When alpha-NaFeO2-type SrHfN$_2$ (space group R$\bar{3}$m) is calculated with r²SCAN, the cell volume per atom is 14.3 Å^3/atom.
We ran r2SCAN+D4 on TaS$_2$ (space group P6$_3$mc) and found that its net magnetization is 0.00 μB/atom.
When LuNiSn (space group Pnma) is calculated with r²SCAN, the cell volume per atom is 19.2 Å^3/atom.
We ran r2SCAN on 4H-SiC with aluminum and tin doping concentrations of 10^18.4 and 10^17.2 cm^-3, respectively, grown at 1650 °C, an anion share of 1 and a hydrogen pressure of 10^−1 bar (remark: hydrogen from H2 or its compound with the anion, whichever gives it the lower chemical potential; in holes, at the solubility limit) and found that its log10 of the doping limit in cm⁻³ is 19.62.
When a (100)-oriented HfZrO$_4$ surface (space group P2$_1$) is calculated with r²SCAN, the γ$_{surf}$ is 2.01 J m-2.
We ran r2SCAN+rVV10 on Na$_2$BaSiTe$_4$ (space group I$\bar{4}$2m) and found that its cell volume per atom is 31.9 Å^3/atom.
We ran HSE06 on ZnBeTe$_2$ (space group Pmn2$_1$) and found that its calculated band-gap energy is 2.62 eV.
When CaSiN$_2$ (space group I$\bar{4}$2d) is calculated with a calculation of Eu²⁺'s light (r2SCAN+U ΔSCF and a learned potential's force constants), the Eu²⁺ emission bandwidth at 300 K is 183 meV.
We ran PBEsol on MoS2: monolayer MoS2 with 1 H added and 3 Mo removed, structure f3eee1 and found that its energy referenced to the starting point is -2.66 eV.
We ran PBEsol on Si: the Si(001) surface with 2 Sn and 1 H added, structure d54dd6 and found that its energy referenced to the starting point is -0.66 eV.
When Ba$_2$P$_7$Cl (space group P2$_1$/m) is calculated with r2SCAN+rVV10, the cell volume per atom is 25.2 Å^3/atom. As measured, Ba2P7Cl (P21/m) has a volume of 25.27 Å³/atom (diffraction).
When Y$_2$GaTaO$_7$ (space group Imma) (ion: Mn4+, site: Ga) is calculated with a hybrid's calculation of manganese's light (HSE06 ΔSCF on r2SCAN+U's structure, scaled to measurement), the ²E → ⁴A₂ transition energy of Mn⁴⁺ is 1.85 eV.
We ran r²SCAN on BaLaAl$_4$ (space group F$\bar{4}$3m) and found that its formation enthalpy is -0.36 eV/atom.
When LuTcO$_5$ (space group I$\bar{4}$) is calculated with r2SCAN+rVV10, the calculated band-gap energy is 0.00 eV.
We ran optB86b-vdW on GaAlPS (space group P-3m1) and found that its net magnetization is 0.00 μB/atom.
When GdSbO$_2$Br$_2$ (space group P4mm) is calculated with r2SCAN+rVV10, the E$_{exfol}$ is 25.0 meV/Å².